Simulation summary

apatite-type Ba₅Os₃O₁₅Cl by r2SCAN shifted to the HSE06 gap => refractive index at long wavelengths 2.05, electronic permittivity 4.22, refractive index at 589 nm 2.15, birefringence at long wavelengths 0.056, birefringence at 589 nm 0.068, onset of direct absorption at 1 per μm 2.46 eV
La₂O₂S (space group P6₃/mmc, no. 194) by r2SCAN shifted to the HSE06 gap => refractive index at long wavelengths 2.16, electronic permittivity 4.65, refractive index at 589 nm 2.22, birefringence at long wavelengths 0.032, birefringence at 589 nm 0.035, Abbe number 26 [experiment: La2O2S (P-3m1): refractive index = 2.21, electronic permittivity = 4.67]
Cs₆U₅O₁₂(AsO₄)₄ (space group P1̄, no. 2) by r2SCAN shifted to the HSE06 gap => refractive index at long wavelengths 1.76, electronic permittivity 3.10, refractive index at 589 nm 1.79, birefringence at long wavelengths 0.081, birefringence at 589 nm 0.069, Abbe number 33
Cs₂SrI₂Cl₂ (space group I4/mmm, no. 139) by r2SCAN shifted to the HSE06 gap + spin-orbit coupling => refractive index at long wavelengths 1.72, electronic permittivity 2.95, refractive index at 589 nm 1.75, birefringence at long wavelengths 0.029, birefringence at 589 nm 0.033, Abbe number 30
Na₂Cd₃(P₂O₇)₂ (space group P1̄, no. 2) by r2SCAN shifted to the HSE06 gap => refractive index at long wavelengths 1.66, electronic permittivity 2.76, refractive index at 589 nm 1.68, birefringence at long wavelengths 0.019, birefringence at 589 nm 0.020, Abbe number 65
Tl₂IrF₆ (space group P3̄m1, no. 164) by r2SCAN shifted to the HSE06 gap => refractive index at long wavelengths 1.84, electronic permittivity 3.37, refractive index at 589 nm 1.79, birefringence at long wavelengths 0.029, birefringence at 589 nm 0.121, onset of direct absorption at 1 per μm 2.05 eV
AlVWO6 (space group P-31c) by r2SCAN+U shifted to the HSE06 gap => refractive index at long wavelengths 2.25, electronic permittivity 5.06, refractive index at 589 nm 2.35, birefringence at long wavelengths 0.061, birefringence at 589 nm 0.060, onset of direct absorption at 1 per μm 2.80 eV
CsRbSrI₄ (space group I4mm, no. 107) by r2SCAN+rVV10 shifted to the HSE06 gap => refractive index at long wavelengths 1.74, electronic permittivity 3.02, refractive index at 589 nm 1.78, birefringence at long wavelengths 0.010, birefringence at 589 nm 0.011, Abbe number 24
V3OF11 (space group P1) by r2SCAN+U+rVV10 shifted to the HSE06 gap => refractive index at long wavelengths 1.77, electronic permittivity 3.13, refractive index at 589 nm 1.82, birefringence at long wavelengths 0.245, birefringence at 589 nm 0.257, Abbe number 19
K₂PbF₆ (space group P3̄m1, no. 164) by r2SCAN shifted to the HSE06 gap => refractive index at long wavelengths 1.51, electronic permittivity 2.28, refractive index at 589 nm 1.53, birefringence at long wavelengths 0.032, birefringence at 589 nm 0.034, Abbe number 51
LiNbRhIn (space group F4̄3m, no. 216) by r2SCAN shifted to the HSE06 gap => refractive index at long wavelengths 4.77, electronic permittivity 22.7, refractive index at 589 nm 7.17, onset of direct absorption at 1 per μm 1.47 eV, computed onset above band gap 0.37 eV, onset of direct absorption at 10 per μm 1.73 eV
Fr₂HgF₆ (space group Fm3̄m, no. 225) by r2SCAN shifted to the HSE06 gap => refractive index at long wavelengths 1.71, electronic permittivity 2.92, refractive index at 589 nm 1.79, onset of direct absorption at 1 per μm 2.66 eV, computed onset above band gap 0.08 eV, onset of direct absorption at 10 per μm 3.68 eV